r2SCAN predicts that Ti4AlN2 (space group Cmcm) has a volume of 12.5 Å³ per atom. r2SCAN predicts that Nb3Al2 intermetallic (space group I4/mmm) has a volume of 17.1 Å³ per atom. r2SCAN predicts that Ca5La intermetallic (space group P-6m2) has a volume of 42.5 Å³ per atom. r2SCAN predicts that Ca3Al3SbSi2O14 (space group P321) has a volume of 11.9 Å³ per atom. r2SCAN predicts that aluminum orthoarsenate (space group I41md) has a volume of 9.0 Å³ per atom. In the lab, AlAsO4 (P3121) shows a volume of 13.68 Å³/atom (diffraction). r²SCAN+rVV10 predicts that Ho4AlS2 (holmium aluminum sulfide) (space group Cmcm) has a volume of 23.6 Å³ per atom. r²SCAN+U+rVV10 predicts that TiV2O4 (titanium vanadium oxide) (space group Fd-3m) has a volume of 11.0 Å³ per atom. r2SCAN gives LaPt2 (space group Cmmm) a volume of 22.9 Å³ per atom. Measurements on LaPt2 (Fd-3m) find a volume of 19.43 Å³/atom (diffraction). r2SCAN gives TbIrIn5 intermetallic (space group P4/mmm) a volume of 22.9 Å³ per atom. revTPSS gives CsCl-type CaHg (space group Pm-3m) a volume of 26.3 Å³ per atom. r²SCAN+rVV10 predicts that AgGaTeSe (space group I212121) has a volume of 27.3 Å³ per atom. r²SCAN+rVV10 predicts that chalcopyrite magnesium silicon arsenide (space group I-42d) (no spin) has a volume of 23.1 Å³ per atom. r2SCAN gives MgCdO2 (magnesium cadmium oxide) (space group I41/amd) a volume of 11.4 Å³ per atom. r2SCAN gives stannite Cu2CdSnSe4 (space group I-42m) a volume of 24.5 Å³ per atom. Experiment gives it a volume of 24.26 Å³/atom (diffraction). r2SCAN gives Sc2(CN2)3 (space group R-3c) a volume of 13.5 Å³ per atom. r2SCAN gives YFe2Al intermetallic (space group Pmma) a volume of 17.4 Å³ per atom. r²SCAN+rVV10 gives chalcopyrite lithium indium ditelluride a volume of 32.7 Å³ per atom. r2SCAN gives rubidium indium molybdate (space group P-3m1) a volume of 18.8 Å³ per atom. When it is measured, the volume is 18.62 Å³/atom (diffraction). r2SCAN predicts that Sr4Ac intermetallic (space group R-3m) has a volume of 54.5 Å³ per atom. r2SCAN predicts that ThNiSi3 (space group Cmmm) has a volume of 17.4 Å³ per atom. r2SCAN predicts that calcium yttrium aluminate (space group Aem2) has a volume of 11.2 Å³ per atom. r2SCAN gives barium yttrium niobate (space group Fm-3m) a volume of 15.1 Å³ per atom. Experiment gives Ba2YNbO6 (Fm-3m) a volume of 14.99 Å³/atom (diffraction). r2SCAN predicts that Ca2TiSiO6 (space group Fm-3m) has a volume of 10.2 Å³ per atom. Experiment gives Ca2TiSiO6 (Fm-3m) a volume of 10.17 Å³/atom (diffraction). r²SCAN+rVV10 gives Zn5In2Te8 (space group I-4m2) a volume of 30.7 Å³ per atom. r2SCAN gives Ti2NbAl intermetallic (space group Cmcm) a volume of 16.8 Å³ per atom. r2SCAN predicts that wurtz-kesterite Li2ZnSnS4 has a volume of 21.4 Å³ per atom. r2SCAN predicts that Pd3Se8 (palladium selenide) (space group R-3) has a volume of 21.5 Å³ per atom. r2SCAN gives K2CdZnF6 (potassium cadmium zinc fluoride) (space group P4/mmm) a volume of 15.0 Å³ per atom. r2SCAN gives PbNbF6 (lead niobium fluoride) (space group C2/m) a volume of 19.8 Å³ per atom. r2SCAN gives Na2MgCl4 (space group Pbam) a volume of 22.2 Å³ per atom. r2SCAN gives BaLaSn intermetallic (space group I4/mmm) a volume of 40.4 Å³ per atom. r2SCAN gives La2CoH6 (lanthanum cobalt hydride) (space group Fm-3m) a volume of 11.0 Å³ per atom.